Calculated properties

When CsNdO2 in R-3m is calculated with r2SCAN+SOC, the theoretical band gap is 1.16 eV.

We ran GW (G0W0@HSE06) on Mg3Al2O6 in R3m and found that its theoretical band gap is 6.51 eV.

We ran DFT-r2SCAN on boron monosulfide (BS) in Fmm2 (cell parameters taken from BSe) and found that its theoretical band gap is 1.86 eV. Measurements on unstrained BS (rhombohedral layered r-BS, R-3m) find a band gap of 3.1 eV (powder, 300 K, UV-visible absorption spectroscopy).

When h-MgO in P63/mmc (at 4 GPa) is calculated with r2SCAN0, the theoretical band gap is 6.35 eV. Measurements on MgO (rock-salt, Fm-3m) at ambient pressure find a band gap of 8.0 eV (approximate value).

When HfTaGe in P4/nmm is calculated with DFT (LDA), the theoretical band gap is 0.00 eV.

We ran DFT-PBEsol on LaPd4Al3 in R-3m and found that its theoretical band gap is 0.00 eV.

We ran DFT-HSE06 on NaAl2S3I in Cm (-1.5% biaxial strain in the (001) plane) and found that its theoretical band gap is 3.44 eV.

When TaHfS3Se in P3m1 is calculated with MS2, the theoretical band gap is 0.00 eV.

When GaAl2P2Sb in I-4m2 (biaxially strained by +3% in the (001) plane, cell otherwise fixed) is calculated with HLE17, the theoretical band gap is 1.38 eV.

We ran GW (G0W0@r2SCAN) on SnGe4Si in Imm2 (pressure: 1.5 GPa) and found that its theoretical band gap is 0.74 eV.

We ran DFT-HSE06 on GdScO2 in R-3m and found that its theoretical band gap is 0.00 eV.

We ran DFT-HSE06 on Ruddlesden-Popper Ba2ZrO4 in I4/mmm (+2% uniaxial strain along [100], other dimensions held) and found that its theoretical band gap is 4.51 eV.

When Ta2PtGa3 in R-3m (on the lattice of Ta2PtCu3) is calculated with DFT-PBEsol, the theoretical band gap is 0.00 eV.

When Sr3Ti2GeO9 in P-3m1 (on the lattice of Sr3Ti2SnO9) is calculated with DFT-HSE06, the theoretical band gap is 3.70 eV.

We ran DFT-PBEsol on Nb4C3 in R3m and found that its theoretical band gap is 0.00 eV.

When Sc3PtGa5 in P-62m is calculated with DFT-HSE06, the theoretical band gap is 0.00 eV.

We ran GW (G0W0@PBEsol) on Mg2SeTe in P3m1 ((0001) biaxial strain, ε = -1.5%) and found that its theoretical band gap is 2.98 eV.

We ran DFT-HSE06 on Ta6IrPd in I4/mmm and found that its theoretical band gap is 0.00 eV.

We ran DFT-HSE06 on MgCd3STe3 in R3m and found that its theoretical band gap is 1.35 eV.

When CaMg2CdO4 in Cmmm (-3% biaxial strain in the (001) plane) is calculated with DFT-HSE06, the theoretical band gap is 3.91 eV.

When Sr2Sb2O5 in C2/m is calculated with DFT-HSE06, the theoretical band gap is 2.58 eV.

When MnCo in Pmma is calculated with WC, the theoretical band gap is 0.00 eV.

We ran DFT-HSE06 on Mg2Cd3HgSe6 in P3m1 and found that its theoretical band gap is 1.33 eV.

When CsNaMg2Sb2 in P-3m1 is calculated with DFT-HSE06, the theoretical band gap is 1.49 eV.